Calculated properties

| Compound | Space group | System | Method | Result | experiment |
|---|---|---|---|---|---|
| MnSrP2 | Cmme, No. 67 | transition: Néel | r2SCAN fit to orders, Monte Carlo | Néel temperature from energy mapping 539 K | - |
| NiHgCs2Br6 | Fm-3m, No. 225 | - | r2SCAN+rVV10 | maximum local moment m_max 1.45 Bohr magnetons; J_s 0.00 T; E(lowest non-FM order) − E(FM) -95 meV per magnetic atom | - |
| Sr2Na2NCl3 | R-3m, No. 166 | - | PBE0 | net magnetization 0.00 μ_B/atom | - |
| BaBeZnAs2 | P4/nmm | - | HSE | calculated band gap 0.65 eV | - |
| Bi2MnO4 | P21 | - | HSE | calculated band gap 2.38 eV | - |
| PaPS | Cmmm, No. 65 | spin polarization neglected | r2SCAN+rVV10 | theoretical density 8.46 g cm⁻³; atomisation energy per atom 6.04 eV per atom; DOS(E_F) 0.93 per eV per atom | - |
| NpMnF6 | R-3, No. 148 | - | r2SCAN+U | maximum local moment m_max 4.24 Bohr magnetons; J_s 0.67 T; E(lowest non-FM order) − E(FM) 7 meV per magnetic atom | - |
| Hf3Zr3N8 | R-3m | - | HSE | calculated E_g (direct) 1.90 eV | - |
| BiLaNa2O4 | C2, No. 5 | - | r2SCAN+rVV10 | theoretical density 6.26 g cm⁻³; energy relative to the most stable decomposition products 24 meV/atom; atomisation energy per atom 4.78 eV per atom | - |
| ZnSr2TeO6 | C2/m, No. 12 | - | HSE | calculated E_g (direct) 3.60 eV; theoretical density 6.13 g cm⁻³; energy relative to the most stable decomposition products 25 meV/atom | band gap = 4.14 eV (powder, 298 K, diffuse reflectance) |
| trimagnesium diphosphide | C2/m, No. 12 | - | r²SCAN | E_f -0.75 eV per atom | Mg3P2 (Ia-3): formation enthalpy = -464.6 kJ/mol, or -0.9631 eV/atom (298 K, relative to white phosphorus) |
| zinc(II) iodide | P63mc, No. 186 | - | r2SCAN+D4 | volume per atom 36.2 Å³ per atom | - |